Computed values

Q: What does PBEsol give for the (001) HgP₂ surface in P4₃2₁2 (9.8 Å film)?
A: The computed band gap is 1.2 eV.

Q: What does MACE-MPA-0 (machine-learned potential) give for a S dopant on a N site (S_N) in AlSc₃N₂ in P6₃/mmc (1 in 16)?
A: The substitution energy is 1.3 eV.

Q: What does r2SCAN give for the (100) ZnCaBaP₂ surface in Cmc2₁ (8.3 Å film)?
A: The electron affinity is 2.4 eV.

Q: What does MACE-MPA-0+D3(BJ) (machine-learned potential) give for Pb2InGa3O8 in R-3m?
A: The transverse speed of sound in a polycrystal is 1.484 km/s and the elastic Debye temperature is 211.4 K.

Q: What does HSE06 give for a Sb dopant on a Se site (Sb_Se) in Hg₄SeTe₃ in P4̄m2 (1 in 4) (remark: doubtful: the k-mesh, or the interpolation on it, may be too coarse)?
A: The net spin moment of the cell is 3 μB and the largest spin moment on one atom is 0.264 μB.

Q: What does PBEsol give for ScAsO₄ in Cmcm?
A: The transverse speed of sound in a polycrystal is 3.455 km/s and the elastic Debye temperature is 488.5 K.

Q: What does r2SCAN+rVV10 give for a Cr dopant on a Nb site (Cr_Nb) in pyrochlore Nb₂Ca₂O₇ (1 in 8)?
A: The substitution energy is 4.5 eV.

Task: estimate the r2SCAN+SOC result for the (112̄0) Sn₂SrAs₂ surface in R3̄m (8.4 Å film) (remark: doubtful: it includes the strain energy of another functional's geometry).
Answer: surface energy 0.6 J/m²

Task: estimate the r2SCAN+D3(BJ) result for an Au dopant on a Bi site (Au_Bi) (3-fold site) in laitakarite (Bi₄Se₃) (1 in 16).
Answer: substitution energy 1.1 eV

Task: estimate the r2SCAN+rVV10 result for a Cu dopant on a Pd site (Cu_Pd) (next to 8 Pd and 4 Sc) in Pd₆HfSc in P4/mmm (1 in 24) (remark: doubtful).
Answer: density of states within about 0.4 eV of the Fermi level 0.181 states/eV per atom

Task: estimate the PET-MAD-S 1.6 (machine-learned potential) result for InTlKF₇ in Amm2 (remark: doubtful: the cell and its end members may not have kept one structure).
Answer: energy of mixing from KTl2F7 and KIn2F7 in the Cmmm structure 4.313 meV/atom

Q: What does r2SCAN+D3(BJ) give for GeS₂ in P4₂/nmc?
A: The lattice constant a is 3.474 Å and the lattice constant c is 10.98 Å.
Measurements on GeS2 (P42/nmc) find a = 3.469, c = 10.975 Å (powder, Rietveld refinement).

Task: estimate the r2SCAN result for W substituting for Au in beta-Ti3Au in Pm-3n (6.25% W).
Answer: density of states within about 0.4 eV of the Fermi level 1.064 states/eV per atom

Q: What does LDA give for a thin film exposing the (100) face of ZrPdSb₂ (about 8 Å thick (on the ordered crystal's own axes), with As for the outermost Sb)?
A: The work function is 4.5 eV.

Task: estimate the PBEsol result for the (100) AlRu₃Sc₂ surface in Cmmm (4.3 Å film).
Answer: surface energy 2.2 J/m²

Q: What does rVV10 give for a nanosheet of BiSnSe in P3m1 (1 layer)?
A: The computed band gap is 0.0 eV.

Q: What does r2SCAN give for a neutral Fe antisite on the Pt site (Fe_Pt) in Ni₅PdPtFe in P4/mmm (32-atom cell)?
A: The density of states within about 0.4 eV of the Fermi level is 0.836 states/eV per atom, the spin polarisation near the Fermi level is -59.73 %, the net spin moment of the cell is 32.45 μB and the largest spin moment on one atom is 3.365 μB.

Task: estimate the LDA result for a neutral O self-interstitial (Oᵢ) in ZrMgGe₂O₇ in C2 (33-atom cell, from the pure elements) (remark: doubtful: it includes the strain energy of another functional's geometry).
Answer: formation energy 2.1 eV

Q: What does PBEsol give for the (110) MnSc₂Mg₂S₆ surface in C2/m (15.7 Å film)?
A: The largest spin moment on one atom is 4.233 μB.

Task: estimate the PBEsol+DMFT result for a Rh dopant on a Co site (Rh_Co) in a sheet of CoAuF₆ (1 in 4).
Answer: largest lasting moment of a d shell in the paramagnet 3.791 μB and largest instantaneous moment of a d shell 3.817 μB

Task: estimate the PBEsol result for a neutral Fe-on-Ni antisite in Zr2Fe3Ni in R-3m (24-atom cell, from the pure elements) (remark: not the ground state).
Answer: formation energy 0.1 eV

Q: What does rVV10 give for PtTe₂ in P6₃mc?
A: The volume is 28 Å³ per atom.
Measurements on PtTe2 (P-3m1) find a volume of 24.43 Å³/atom (diffraction).

Q: What does HSE06 give for a Sn dopant on a Sb site (Sn_Sb) (site 2 of 2) in a sheet of InBi₃Sb₂Te₉ (1 in 4)?
A: The computed widest gap near the Fermi level is 0.710 eV and the computed gap between filled and empty levels is 0.000 eV.

Q: What does MACE-MPA-0 (machine-learned potential) give for a neutral Te vacancy defect (Vac_Te) in InLa₅Te₄ in I4/m (30-atom cell, from the pure elements)?
A: The formation energy is 4.1 eV.

Q: What does PET-OMAD-S+D3(BJ) (machine-learned potential) give for the (010) Ba₂GeBi₂ surface in C2/m (9.2 Å film)?
A: The surface energy is 0.8 J/m².

Q: What does HISS give for the (010) HgTi₂Br₄ surface in C2/m (6.9 Å film) (remark: doubtful: it includes the strain energy of another functional's geometry)?
A: The surface energy is 0.1 J/m².

Q: What does PBEsol give for Pb₅S₃SeTe in Imm2?
A: The computed gap between filled and empty levels is 0.052 eV.

Task: estimate the PBEsol result for the (110) Ga₂Ni₅Pt₂ surface in C2/m (13.5 Å film).
Answer: surface energy 2.3 J/m²

Task: estimate the mBEEF result for a neutral Ca vacancy defect (Vac_Ca) in Ga₃Pd₄Ca₂Sb in P4̄m2 (30-atom cell).
Answer: density of states within about 0.4 eV of the Fermi level 0.423 states/eV per atom

Q: What does MS-B86bl give for AlZn₄Au₅ in P4/mmm (remark: doubtful)?
A: The density of states within about 0.4 eV of the Fermi level is 0.220 states/eV per atom.

Task: estimate the v2-sregTM result for PdSn4 in P4/nbm.
Answer: density of states within about 0.2 eV of the Fermi level 0.470 states/eV per atom

Q: What does r2SCAN+rVV10 give for a C dopant on an As site (C_As) (next to 3 As and 1 Fe) in FeAs₄ in C2/m (1 in 24)?
A: The substitution energy is 3.2 eV.